First-principles data

Within PBEsol, fluorite PrO2 (at a pressure of 4 GPa) is found to have a volume of 12.5 Å³ per atom. In experiments on PrO2 (Fm-3m) at ambient pressure, the volume is 13.08 Å³/atom (diffraction).
Sr2SnTiO6 (space group P4/mmm) (P4mm starting geometry) was studied in SevenNet-l3i5 (machine-learned potential), where its volume equals 13.1 Å³ per atom.